DFT results

HgSiN2 (space group I-42d) (at 2.5 GPa) was studied in PET-MAD-S 1.6 (machine-learned potential), where its V/N equals 12.0 Å³ per atom.
MnTe (space group P63/mmc) (at 3 GPa) was studied in PBEsol, where its mean Fermi speed equals 2.970 10⁵ m/s and its max. atomic spin moment ms equals 3.448 μB. In experiments on MnTe (NiAs type, P63/mmc) at ambient pressure, the ordered moment is 5 μB (for Mn).
delta-WN (space group P-6m2) (+2% biaxial strain in the (0001) plane) was studied in SCAN, where its average DOS within approximately ±0.2 eV of the Fermi level equals 0.468 states/eV per atom and its mean Fermi speed equals 7.484 10⁵ m/s.
Within r2SCAN, zircon thorium orthogermanate (-2% [100] uniaxial strain) is found to have a V/N of 14.2 Å³ per atom. Measurements on unstrained ThGeO4 (I41/amd) find a volume of 14.24 Å³/atom (diffraction).